DFT results

Within r²SCAN+rVV10, RbCuZrS₃ (space group P2₁/m) is found to have a volume per atom of 23 Å³ per atom.
Ba₂AuInO₄ (space group P4/mmm) was studied in r²SCAN, where its volume per atom equals 18 Å³ per atom.
D022 VPd3 (space group I4/mmm) was studied in r²SCAN, where its shear modulus μ equals 76 GPa and its Young's modulus (Y) equals 202 GPa. Measurements on VPd3 (alloy, Fm-3m) find a shear modulus of 68.5 GPa (ultrasonic sound velocities at 10 MHz).
Within r²SCAN, LiAgCuO2 (space group C2/m) is found to have a formation energy per atom of -1.0 eV per atom.
Sr₃BiO₃I₃ (space group P2₁/m) was studied in r²SCAN+rVV10, where its ρ_calc equals 5.14 g/cc, its formation energy with respect to competing phases equals 9 meV atom⁻¹ and its atomisation energy per atom equals 4.37 eV per atom.
Within HSE06+D3, Rb₃Fe₂Cl₉ (space group P6₃mc) is found to have a formation energy per atom of -1.7 eV per atom.
Fe₃CoAs₂ (space group P-4m2) was studied in r²SCAN, where its calculated band gap equals 0.0 eV.
Cu₃HgS₈ (space group R-3) was studied in r²SCAN+rVV10, where its formation energy per atom equals -0.2 eV per atom.
Within r²SCAN, NpIn3 (space group Pm-3m) is found to have a ρ_calc of 9.68 g/cc.
Within r²SCAN+rVV10, AgAlS₂ (space group P3m1) is found to have a ρ_calc of 4.56 g/cc, a formation energy with respect to competing phases of 53 meV atom⁻¹ and an atomisation energy per atom of 4.11 eV per atom. Experimentally, AgAlS2 (chalcopyrite, I-42d) has a density of 3.94 g/cm³.
Within r²SCAN+U, CoVO₃ (space group Cc) is found to have a highest magnetic moment on any atom of 2.53 Bohr magnetons, a volume magnetization μ_0M of 0.00 T and an energy of the lowest non-ferromagnetic order relative to the ferromagnetic state of -12 meV per magnetic atom.
Within r²SCAN+U, MnCrF6 (space group P2/m) is found to have a magnetic moment of 0.9 μB/atom.
Rb₂S₂ (space group P-62m) was studied in r²SCAN+rVV10, where its ρ_calc equals 2.88 g/cc, its formation energy with respect to competing phases equals -33 meV atom⁻¹ and its atomisation energy per atom equals 3.06 eV per atom. Experiment gives Rb2S2 (phase not stated) a density of 2.79 g/cm³.
Within r²SCAN, Cs₂CuF₄ (space group I4/mmm) is found to have a formation energy per atom of -2.5 eV per atom.
Within r²SCAN+D4, WO₃ (space group P2₁/m) is found to have a magnetic moment of 0.0 μB/atom.
Fe₃Co₄Ga (space group Im-3m) was studied in GGA-PBE, where its highest magnetic moment on any atom equals 2.82 Bohr magnetons, its volume magnetization μ_0M equals 1.79 T, its absolute DOS spin polarization at E_F equals 22 % and its energy of the lowest non-ferromagnetic order relative to the ferromagnetic state equals 136 meV per magnetic atom.
rhombohedral BaTiO3 (space group R3m) was studied in r²SCAN+rVV10, where its magnetic moment equals 0.0 μB/atom.
1144-type RbSrFe₄As₄ was studied in r²SCAN, where its formation energy per atom equals -0.5 eV per atom.
Within PBEsol+DMFT on the frontier bands at 600 K, paramagnetic, NaPdF6 (space group R-3) (kelvin: 600) is found to have an E_g from paramagnetic frontier-band DMFT of 4.1 eV, a persistent local magnetic moment along one axis in the paramagnetic state (frontier-band DMFT) of 1 Bohr magnetons and a z component of the instantaneous local moment in frontier-band DMFT of 1 Bohr magnetons.
Within r²SCAN+rVV10, NaFeP (space group P4/nmm) is found to have a magnetic moment of 0.0 μB/atom.
AlP (space group Aem2) was studied in HSE, where its volume per atom equals 22 Å³ per atom.
Within r²SCAN, NaAuO₂ (space group C2/m) is found to have a ρ_calc of 7.84 g/cc, a formation energy with respect to competing phases of 9 meV atom⁻¹ and an atomisation energy per atom of 3.44 eV per atom.
Within r²SCAN, RbGaMo₂O₈ (space group P-3) is found to have a magnetic moment of 0.0 μB/atom.
Within r²SCAN+rVV10, Rb2Cr3Mo3S6 (space group P-6) is found to have a bulk modulus of 40 GPa.
ScCoGe₂ (space group Immm) was studied in GGA-PBE, where its ρ_calc equals 6.35 g/cc, its formation energy with respect to competing phases equals 11 meV atom⁻¹, its atomisation energy per atom equals 4.72 eV per atom and its DOS at E_F equals 0.39 per eV per atom.
LiAlSiS₄ (space group I-4) was studied in HSE, where its calculated band gap equals 4.3 eV.
EuSe₃ (space group P-42₁m) was studied in r²SCAN+rVV10, where its ρ_calc equals 6.58 g/cc, its atomisation energy per atom equals 3.76 eV per atom and its DOS at E_F equals 0.22 per eV per atom.
Within HSE, Rb₃VO₄ (space group I-42m) is found to have a calculated lowest direct bandgap of 5.19 eV.
(H₃O)₂Sr(SO₄)₂ (space group C2) was studied in r²SCAN+rVV10, where its magnetic moment equals 0.0 μB/atom.
Cs₂TlCuF₆ (space group C2/m) was studied in r²SCAN, where its magnetic moment equals 0.0 μB/atom.
Within r²SCAN, NaNbO₃ (space group Im-3) is found to have a magnetic moment of 0.0 μB/atom.
Within r²SCAN, MgTi₂Ag₂ (space group I4/mmm) is found to have a magnetic moment of 0.0 μB/atom.